Computed values

| Formula | Space group | Case | lab value | Method | Remark | Result |
|---|---|---|---|---|---|---|
| rock-salt InN | Fm-3m | +0.8% biaxial strain in the (001) plane | - | PW91 | doubtful | density of states within about 0.2 eV of the Fermi level 0.018 states/eV per atom |
| Mo₂SSe₂Te | Cm, no. 8 | +2.4% uniaxial deformation along [001] | - | r2SCAN+D3(BJ) | - | lattice constant a 26.86 Å; lattice constant b 3.305 Å; lattice constant c 5.887 Å; density 6.639 g/cm³; mean distance to the nearest neighbour 2.522 Å; shortest distance from Te to its first shell of neighbours 2.692 Å |
| WMoO₆ | Amm2, no. 38 | (001) biaxial strain, ε = -1.6% | - | r2SCAN | doubtful: it includes the strain energy of another functional's geometry | energy relative to the unstrained cell 5.770 meV/atom |
| SnZrPb₂O₆ | Cm, no. 8 | (001) biaxial strain, ε = -1.2% | - | HSE06@PBE | - | computed band gap 3.7 eV |
| Y₄PO₄Cl | P2/m, no. 10 | - | - | MACE-MPA-0 (machine-learned potential) | - | formation energy -3.1 eV per atom |
| Li4Au2GaPb | R3m | -2% biaxial strain in the (10-10) plane | - | PBEsol | - | density of states within about 0.2 eV of the Fermi level 0.279 states/eV per atom |
| NiCoFe₂ | P4/mmm, no. 123 | - | - | LDA | - | net magnetic moment 1.9 μB per atom |
| Zr2Fe | I4/mcm | +1.5% uniaxial strain along [100], other dimensions held | - | r2SCAN | - | lowest optical phonon at the zone centre (negative if imaginary) 74.03 cm⁻¹ |
| Si₇C | P4̄3m, no. 215 | +2% uniaxial deformation along [001] | - | Tersoff (force field) | - | energy relative to the unstrained cell 2.578 meV/atom; uniaxial stress, positive in tension 2.471 GPa |
| Al₈Cu₂Ni₅Ir | Cmmm, no. 65 | - | - | PBEsol | - | lattice constant a 5.827 Å; lattice constant b 8.213 Å; lattice constant c 8.199 Å; density 7.013 g/cm³; mean distance to the nearest neighbour 2.497 Å; shortest distance from Cu to its first shell of neighbours 2.513 Å |
| AlGa₂PAs₂ | I4̄m2, no. 119 | - | - | LDA | - | mean electron effective mass 0.06 electron masses |
| AgLiO | I4/mmm, no. 139 | initial space group I4̄m2 | - | HSEsol | - | computed smallest direct gap 2.902 eV |
| W3Mn3B4 | Amm2 | +1% uniaxial strain along [001] | - | MACE-MPA-0 (machine-learned potential) | - | energy relative to the unstrained cell 0.908 meV/atom; uniaxial stress, positive in tension 2.861 GPa |
| HfZrMo4N6 | R3 | - | - | PET-OMat-S (machine-learned potential) | - | shear modulus (Hill average) 152.2 GPa; Young's modulus (Hill average) 388.9 GPa; elastic constant C11 407.5 GPa; elastic constant C12 185.8 GPa; elastic constant C13 216.3 GPa; elastic constant C33 630.5 GPa |
| AlGa₂As₂Sb | Imm2, no. 44 | - | - | HSEsol | - | computed band gap 1.2 eV |
| molybdenum disulphide (MoS₂) | - | ultrathin sheet, +3% uniaxial strain along the shortest lattice vector, other dimensions fixed | - | revPBE | doubtful: the k-points may have missed a band edge, or a crossing of bands | electron affinity 4.5 eV |
| Co₈FeTi₃ | P6₃mc, no. 186 | - | - | PBE | - | formation energy -0.2 eV per atom |
| TiZr₂HfO₈ | Pm, no. 6 | (100) biaxial strain, ε = -2.25% | - | PET-OMat-S+D3(BJ) (machine-learned potential) | - | energy relative to the unstrained cell 13.28 meV/atom; mean in-plane stress, positive in tension -8.708 GPa |
| CdZn3O4 | I-42m | - | CdZn3O4 (alloy, P63mc): band gap 2.46 eV (film, near-band-edge luminescence) | TPSS | - | computed band gap 0.3 eV |
| HfZrMo2N4 | P-6m2 | -1% biaxial strain in the (0001) plane | - | PBE | - | strain normal to the (0001) plane 0.573 % |
| cubic STO | Pm3̄m, no. 221 | (001) biaxial strain, ε = +0.5% | unstrained SrTiO3 (cubic perovskite, Pm-3m): smallest direct gap 3.75 eV | PBEsol | - | computed smallest direct gap 2.112 eV |
| GdCuSn | P63mc | - | - | MACE-MPA-0 (machine-learned potential) | - | volume 22 Å³ per atom |
| Fe₃Pd | Cmmm, no. 65 | - | - | MACE-MPA-0 (machine-learned potential) | - | formation energy 0.1 eV per atom |
| GeSiO₄ | Cmmm, no. 65 | (001) biaxial strain, ε = +0.75% | - | PBE0@PBE | - | computed smallest direct gap 5.182 eV |